{"formula": "P4Se2S2", "sg": "Cmc21", "xc": "r²SCAN+rVV10", "calculated band gap [eV]": 1.82}
{"formula": "orthorhombic CeCoC₂", "sg": "Amm2", "xc": "r²SCAN", "volume [Å³/atom]": 12.8}
{"formula": "orthorhombic Co₈H₃", "sg": "Pbam", "xc": "r²SCAN", "density [g/cm³]": 8.67, "energy above competing phases [meV/atom]": 58, "cohesive energy [eV/atom]": 4.02, "states at Fermi level [per eV per atom]": 0.54}
{"formula": "alpha-iron(III) oxide", "sg": "R-3c", "case": "transition: Néel", "measured": "Curie-Weiss temperature = -2940 K (hematite)", "xc": "r²SCAN+U fit to orders", "Curie-Weiss temperature by the fit to orders [K]": -1040, "magnon bandwidth by the fit to orders [meV]": 110, "magnon speed by the fit to orders [km/s]": 33.3}
{"formula": "TlSe-type thallium indium disulfide", "case": "start: r²SCAN", "measured": "TlInS2 (monoclinic layered, C2/c): smallest direct gap = 2.28 eV (300 K, optical measurements)", "xc": "G0W0@r²SCAN", "least direct gap by G0W0 from r2SCAN [eV]": 1.98, "excess of the least direct gap over the band gap by G0W0 from r2SCAN [eV]": 0.00}
{"formula": "Na2BeH4", "sg": "Fddd", "xc": "HSE", "calculated band gap [eV]": 6.00}
{"formula": "Mn2WO6", "sg": "P-31c", "xc": "r²SCAN+rVV10", "volume [Å³/atom]": 10.6}
{"formula": "orthorhombic Ti₂Sn₃", "sg": "Cmce", "xc": "r²SCAN", "energy of formation [eV/atom]": -0.30}
{"formula": "tetragonal CrNi₄Cu₂Si", "sg": "I4/mmm", "xc": "GGA-PBE", "largest atomic moment [μB]": 2.64, "magnetisation [T]": 0.46, "size of the spin polarisation at Fermi level [%]": 64, "lead of parallel spins over the best other order [meV per magnetic atom]": 78}
{"formula": "tetragonal Cr₂CuAu", "sg": "P4/mmm", "xc": "GGA-PBE", "largest atomic moment [μB]": 2.97, "magnetisation [T]": 0.00, "size of the spin polarisation at Fermi level [%]": 0.0, "lead of parallel spins over the best other order [meV per magnetic atom]": -530.5}
{"formula": "orthorhombic Rb₂MnCl₅", "sg": "Cmcm", "xc": "r²SCAN+U+rVV10", "remark": "the magnetic order is undecided", "largest atomic moment [μB]": 3.71, "magnetisation [T]": 0.20, "lead of parallel spins over the best other order [meV per magnetic atom]": 0.0}
{"formula": "orthorhombic Ni₂CoS₄", "sg": "Imma", "xc": "r²SCAN", "net moment [μB/atom]": 0.00}
{"formula": "hexagonal WCoB", "sg": "P-62m", "measured": "WCoB (Pnma): volume = 10.20 Å³/atom (diffraction)", "xc": "r²SCAN+rVV10", "volume [Å³/atom]": 10.1}
{"formula": "tetragonal copper iron sulfide (CuFeS₂)", "sg": "P-42m", "measured": "CuFeS2 (chalcopyrite, I-42d): ordered moment = 3.8 μB (for Fe)", "xc": "r²SCAN", "largest atomic moment [μB]": 3.34, "magnetisation [T]": 0.00, "lead of parallel spins over the best other order [meV per magnetic atom]": -437.7}
{"formula": "orthorhombic thionyl fluoride (SOF₂)", "sg": "P2₁2₁2₁", "xc": "r²SCAN+D4", "density [g/cm³]": 2.32, "energy above competing phases [meV/atom]": -32}
{"formula": "rhombohedral KMg₄Sb₃", "sg": "R-3m", "xc": "r²SCAN", "volume [Å³/atom]": 30.5}